formula, space group, case, observed, functional, remark, result
CsRbMgSe₂, "P-4m2, #115", -, -, DFT-PBEsol, -, elastic Debye temperature 162.1 K
ordered Cd₀.₂₅Zn₀.₇₅S₀.₅Te₀.₅, "P-4m2, #115", +0.8% biaxial strain parallel to (001), -, CHGNet 0.3.0 (machine-learned potential), doubtful: it relaxed to a cell whose proportions differ from the given one's by over 8%, volume 26 Å³/atom
TiGaAl₂Sb₄, "P-4m2, #115", -, -, DFT (r2SCAN), -, largest spin moment on one atom 0.911 μB
RbMgBi, "P4/nmm, #129", lattice fixed to that of KMgBi, -, DFT (r2SCAN), -, hole mass (harmonic mean over directions) 0.433 m_e; shear modulus (Hill average) 13.08 GPa; Young's modulus (Hill average) 34.10 GPa; elastic constant C11 58.18 GPa; elastic constant C12 11.42 GPa
SrVP2, Cmce, -, -, PET-OMat-S (machine-learned potential), without LO-TO splitting, highest zone-center phonon 430 cm-1
ordered In₀.₅Sc₀.₅N, "P3m1, #156", -, -, GLLB-SC, -, electron effective mass 0.23 m_e
CuCoNi, "I4mm, #107", -, -, PET-OMat-S (machine-learned potential), -, bulk modulus 175 GPa
tetragonal perovskite PTO, -, -0.8% axial strain in the [001] direction, "unstrained PbTiO3 (tetragonal perovskite, P4mm): highest zone-centre phonon = 626.8 cm⁻¹ (ceramic, 300 K, unpolarised Raman)", DFT-PBE, without LO-TO splitting, highest zone-center phonon 747 cm-1